Computed values

Within PBEsol, Y₂FeAu (P4/mmm, No. 123) (+1.5% (001) biaxial strain, out-of-plane dimension fixed) is found to have a mean NN distance of 2.973 Å, a shortest Au nearest-neighbour distance of 3.074 Å and a longest Au–X distance (X = first-shell neighbor) of 3.494 Å. Within r²SCAN+D3(BJ), AlB₇N₈ (Imm2, No. 44) is found to have a unit-cell edge length a of 2.569 Å, a b lattice parameter of 26.62 Å, a unit-cell edge length c of 4.516 Å, a D_calc of 2.309 g/cm^3 and a mean NN distance of 1.472 Å. PbCu2SiTe4 (I222) (on the lattice of BaCu2SiTe4) was studied in r2SCAN, where its onset energy of strong light absorption (abs. coeff. 10/μm) equals 1.545 eV, its reflectivity R(λ = 589 nm) equals 42.23 %, its index of refraction at 589 nm equals 3.758, its extinction coefficient at 589 nm equals 1.839, its index of refraction at 193 nm equals 1.372 and its extinction coefficient at 193 nm equals 1.804. LuCu₆Se₈ (Fm3̄m, No. 225) was studied in HSE06, where its E_form equals -0.35 eV per atom. MgSnZn₂O₄ (P2/m, No. 10) was studied in MS-B86bl, where its theoretical direct band gap equals 1.371 eV. Within PBEsol, ordered ScP₀.₈Sb₀.₂ (R3̄m, No. 166) (in the Y₅P₄Sb lattice) is found to have a mean density of states in a window of roughly ±0.2 eV centred on E_F of 0.250 states/eV per atom. Ru6Al2GaB6 (C2/m) was studied in PBEsol, where its average volume per atom equals 10.5 Å3/atom. Within PBEsol, IrCu4Ag (P3m1) (+1% uniaxial strain along [11-20]) is found to have an average volume per atom of 12.9 Å3/atom. Within PBEsol, Co₅NiS₈ (F4̄3m, No. 216) is found to have a theoretical band gap E_g of 0.00 eV. ordered Mg₀.₂Cd₀.₈O (I4/m, No. 87) was studied in MACE-MPA-0 (machine-learned potential), where its bulk modulus B equals 125 GPa. In the lab, NbPt3 (P21/m) shows a volume of 15.35 Å³/atom (diffraction). Within TM, NbPt₃ (Pm3̄m, No. 221) is found to have an average volume per atom of 15.5 Å3/atom. InScO₃ (R3m, No. 160) was studied in r2SCAN, where its D_calc equals 5.343 g/cm^3, its mean NN distance equals 2.088 Å, its unit-cell edge length a equals 3.437 Å, its unit-cell edge length c equals 18.94 Å and its ⟨d⟩ from the In site to its 6 NNs equals 2.236 Å. Cd₂InVAs₄ (I4̄, No. 82) (+1.5% (001) biaxial strain, out-of-plane dimension fixed) was studied in HSE03 (remark: doubtful: the k-points may have missed a band edge, or a crossing of bands), where its theoretical direct band gap equals 0.807 eV. Within HSE06, NbCoSe₂ (P4̄m2, No. 115) is found to have a mean density of states in a window of roughly ±0.2 eV centred on E_F of 0.327 states/eV per atom, a spin polarization around the Fermi energy of 46.66 % and a largest atomic spin magnetic moment of 1.858 Bohr magnetons. Within HSE06+D3, C₆H₄BrNO₂ (P1̄, No. 2) (under 1.5 GPa) is found to have a unit-cell edge length a of 3.720 Å, a b lattice parameter of 5.710 Å, a unit-cell edge length c of 14.42 Å, a D_calc of 2.260 g/cm^3, a mean NN distance of 1.206 Å and an average Br-site bond length (first coordination sphere) of 1.884 Å. Within PBEsol, Hg₄Mg₃Se₂Te₅ (R3m, No. 160) is found to have an average volume per atom of 32.2 Å3/atom. Mo₂Cr₂C₃ (C2/m, No. 12) was studied in HSE06, where its theoretical band gap E_g equals 0.00 eV. Rh₄NiPdZn₆ (I4/mmm, No. 139) was studied in MACE-MPA-0 (machine-learned potential), where its average volume per atom equals 13.7 Å3/atom. Measurements on MoGe2 (Pnma) find a volume of 15.65 Å³/atom (diffraction). Within PBEsol, MoGe2 (P6222) is found to have an average volume per atom of 14.9 Å3/atom. Within PBEsol+DMFT, Y₂CoNi₃Si₄ (P4̄m2, No. 115) ((100) biaxial strain, ε = +1.5%) is found to have a largest long-lived d-shell local moment in the paramagnetic state of 0.341 Bohr magnetons, a max. d-shell μ_inst of 1.431 Bohr magnetons and an effective mass enhancement of 1.294. TiNiC₂ (P4/nmm, No. 129) was studied in PBEsol, where its mean density of states in a window of roughly ±0.2 eV centred on E_F equals 0.407 states/eV per atom. TaV₂MoO₆ (R3, No. 146) ((0001) biaxial strain, ε = -1.6%) was studied in r2SCAN (remark: doubtful), where its unit-cell edge length a equals 4.901 Å, its unit-cell edge length c equals 15.23 Å, its D_calc equals 7.463 g/cm^3, its mean NN distance equals 2.009 Å, its shortest Ta nearest-neighbour distance equals 2.040 Å and its longest Ta–X distance (X = first-shell neighbor) equals 2.114 Å. Sn₃Se₅Te (R3, No. 146) was studied in vdW-DF-cx (remark: doubtful: it includes the strain energy of another functional's geometry), where its E_form equals -0.33 eV per atom. SnS₃ (P4/nmm, No. 129) was studied in r2SCAN, where its bulk modulus B equals 42 GPa. Within PBEsol, ordered Mg₀.₅Hg₀.₅S (Cm, No. 8) ((001) biaxial strain, ε = -2%) is found to have an average volume per atom of 23.6 Å3/atom. Within r2SCAN, Ba₅Bi₂OTe (P4/mmm, No. 123) is found to have an average volume per atom of 39.5 Å3/atom. HfTa (Pm-3m) (-0.75% biaxial strain in the (001) plane) was studied in r²SCAN-L, where its average volume per atom equals 20.1 Å3/atom. Within r2SCAN, KGeP (P6₃mc, No. 186) is found to have a D_calc of 3.144 g/cm^3, a mean NN distance of 2.704 Å, a unit-cell edge length a of 3.748 Å, a unit-cell edge length c of 12.39 Å and a ⟨d⟩ from the K site to its 6 NNs of 3.332 Å. Rb₃Ag₃As₂ (R3̄m, No. 166) (in the K₃Ag₃As₂ lattice) was studied in PBE0@PBE, where its theoretical direct band gap equals 2.492 eV. Within r2SCAN, MoNbC2 (P-6m2) (at 5 GPa) is found to have a unit-cell edge length a of 3.000 Å, a unit-cell edge length c of 5.402 Å, a D_calc of 8.398 g/cm^3, a mean NN distance of 2.181 Å and a ⟨d⟩ from the Mo site to its 6 NNs of 2.165 Å. Ba₂PBr (R3̄m, No. 166) was studied in HSE06, where its average volume per atom equals 37.6 Å3/atom. Within HSE06, Pd₂₀AgAu₃ (I4/mmm, No. 139) (+2.4% strain along the [110] axis, no transverse cell relaxation) (remark: doubtful: the differences between the cells may be largely numerical noise or rounding) is found to have a mean density of states in a window of roughly ±0.4 eV centred on E_F of 1.006 states/eV per atom.